Calculations on a neutral vacancy on the manganese sublattice (V<sub>Mn</sub>) (site 2 of 2) in MnSb<sub>2</sub>Se<sub>4</sub> [No. 2] (28-atom cell, from the pure elements) with PET-OMat-S (machine-learned potential) (remark: not the ground state; doubtful: it includes the strain energy of another functional's geometry) yield a defect formation energy of 0.72 eV.

Experiment gives undoped MgSiN2 (wurtzite-type superstructure, orthorhombic, Pna21) a band gap of 5.6 eV (powder, X-ray absorption and emission spectroscopy). With r2SCAN+rVV10, we obtain for a neutral N vacancy (site 1 of 2) in orthorhombic MgSiN2 [Pna21] (32-atom cell) a computed max. energy gap near E<sub>F</sub> of 1.702 eV and a computed ε(lowest unoccupied) − ε(highest occupied) of 0.996 eV.

With PBEsol, we obtain for the (11-20) face of Y<sub>2</sub>ScAlO<sub>6</sub> [No. 187] (3.5 Å film) a valence band maximum below the vacuum level of 5.92 eV.

Calculations on Mg<sub>3</sub>ZnGe<sub>2</sub>Si<sub>2</sub>N<sub>8</sub> [No. 1] with PET-OMat-S (machine-learned potential) yield a bulk elastic modulus of 162 GPa.

Calculations on the (11-20) face of InAlPAs [No. 160] (8.2 Å film) with PBEsol+D3 yield an electron affinity χ of 3.90 eV.

Calculations on a neutral vacancy on the indium sublattice (V<sub>In</sub>) (site 2 of 2) in In<sub>2</sub>Al<sub>2</sub>BAs<sub>5</sub> [No. 1] (30-atom cell) with PBEsol yield a computed max. energy gap near E<sub>F</sub> of 0.203 eV and a computed ε(lowest unoccupied) − ε(highest occupied) of 0.000 eV.

Calculations on an isolated sheet of Zr<sub>2</sub>SSe<sub>2</sub>Te [No. 6] (2 layers) with vdW-DF-C09 (remark: doubtful) yield an electron work function of 5.05 eV.

Measurements on VC (Fm-3m) find a work function of 3.85 eV (298 K). With LDA, we obtain for the (001) surface of rock-salt VC [Fm-3m] (6.2 Å film) an electron work function of 4.58 eV.

With r2SCAN+rVV10, we obtain for Na3LiF4 [Pm-3m] (remark: doubtful: the cell and its end members may not have kept one structure) a ΔE<sub>mix</sub> vs. Fm-3m LiF and Fm-3m NaF of 52.83 meV/atom.

With PBE, we obtain for a neutral Ge interstitial in TiGeSb [P4/nmm] (24-atom cell, from the pure elements) (remark: doubtful: it includes the strain energy of another functional's geometry) a defect formation energy of 4.43 eV.

Calculations on Ni<sub>12</sub>AlGeSi<sub>2</sub> [No. 139] with SevenNet-0 (machine-learned potential) yield a formation enthalpy of -0.41 eV per atom.

With PET-OMAD-S (machine-learned potential), we obtain for Li substituting for Na in NaOH [Pbcm] (1 in 8) an energy of substitution of -0.38 eV.

With PET-OMAD-S (machine-learned potential), we obtain for a sheet of Ge4Te3Se a formation enthalpy of -0.03 eV per atom.

With PBEsol, we obtain for the (11-20) face of LiCoOSe [No. 160] (4.7 Å film) a mean distance to the closest neighbouring atom of 1.962 Å, a z<sub>max</sub> − z<sub>min</sub> of the slab's atomic positions of 3.371 Å and a shortest interatomic distance of 1.812 Å.

With PBE, we obtain for the (001) face of cadmium metastannate (CdSnO<sub>3</sub>) [No. 12] (21.6 Å film) a valence band maximum below the vacuum level of 7.15 eV.

With r2SCAN+rVV10, we obtain for SnGeSeTe [No. 6] an a of 4.751 Å, a lattice constant b of 4.108 Å and a c-axis lattice parameter of 11.49 Å.

With PBE, we obtain for a gallium substitutional on tin (Ga<sub>Sn</sub>) (site 1 of 2) in Ni<sub>2</sub>CuSn [No. 38] (1 in 8) an energy of substitution of -0.39 eV.

With SCAN, we obtain for cubic Laves phase ZrV<sub>2</sub> an electronic density of states near the Fermi level (within about 0.4 eV) of 1.773 states/eV per atom.

Measurements on YNbO4 (C2/c) find a volume of 12.22 Å³/atom (diffraction). With PBEsol, we obtain for yttrium niobate (YNbO<sub>4</sub>) [No. 13] an atomic volume of 12.0 Å^3/atom.

Calculations on In substituting for Zn in wurtzite ZnTe [P63mc] (1 in 18) with PBEsol yield an a of 4.324 Å, a c-axis lattice parameter of 7.074 Å, a ⟨d⟩ from the doped site to its 4 NNs of 2.866 Å and a volume change per atom of 2.343 %.

With RPBE, we obtain for a neutral Ta interstitial in Ta2O5 [Pbam] (28-atom cell) a total magnetic moment per cell of 1 Bohr magnetons and a maximum atom-resolved spin moment of 0.731 Bohr magnetons.

With optB88-vdW, we obtain for TaVWN<sub>3</sub> [No. 174] a bulk elastic modulus of 290 GPa.

Calculations on the (11-20) face of γ-molybdenum monocarbide (5.8 Å film) with PET-OMAD-S (machine-learned potential) yield a surface formation energy of 3.56 J m-2.

Calculations on the (001) surface of stishovite (SiO2) [P42/mnm] (5.4 Å film) with PBEsol yield a mean distance to the closest neighbouring atom of 1.675 Å, a z<sub>max</sub> − z<sub>min</sub> of the slab's atomic positions of 6.069 Å and a shortest interatomic distance of 1.675 Å.